Computed values

compound, space group, system, method, result, measured
GeN, "Pnnm, #58", -, r2SCAN, θD from elastic constants 467.3 K, -
SrY2Se4, "P2/m, #10", -, HSE06, θD from elastic constants 259.7 K, -
CdGe2, "R-3m, #166", on the lattice of MgGe2, PBEsol, θD from elastic constants 215.9 K, -
VWB4, "Pmma, #51", -, HSE06, θD from elastic constants 751.5 K, -
NbRh2, "I4/mmm, #139", -, r2SCAN, θD from elastic constants 364.6 K, -
PtBi2, "C2/m, #12", -, PBEsol, θD from elastic constants 150.0 K, "PtBi2 (cubic beta phase, Pa-3): Debye temperature = 199 K (single crystal, calorimetric, relaxation calorimetry)"
Cr3C, Pnma, -, r2SCAN, θD from elastic constants 723.8 K, -
In4NP2As, "Pmm2, #25", -, PET-MAD-S 1.6 (machine-learned potential), θD from elastic constants 290.7 K, -
V2ZrTaW4Si4, "Amm2, #38", -, PBEsol, θD from elastic constants 436.0 K, -
ZrPtAu7, "Imm2, #44", -, r2SCAN, θD from elastic constants 133.2 K, -
Hg3SnSe2Br6, "C2/m, #12", -, PET-MAD-S 1.6 (machine-learned potential), θD from elastic constants 132.8 K, -
Sr2ZrO2Te2, "I4/mmm, #139", -, LDA, θD from elastic constants 332.6 K; median energy of optical transitions 3.994 eV, -
Rb4CdAs2, "R-3m, #166", on the lattice of K4CdAs2, r2SCAN, θD from elastic constants 137.0 K, -
AsNi2GaO6, "R3, #146", on the lattice of SbNi2GaO6, r2SCAN, θD from elastic constants 446.6 K, -
Be2Si2P3Sb, "C2, #5", -, PBEsol, θD from elastic constants 537.6 K; hole effective mass (harmonic mean over directions) 0.260 mₑ, -
BeCo2Si, "P4/mmm, #123", -, PBEsol, θD from elastic constants 681.6 K, -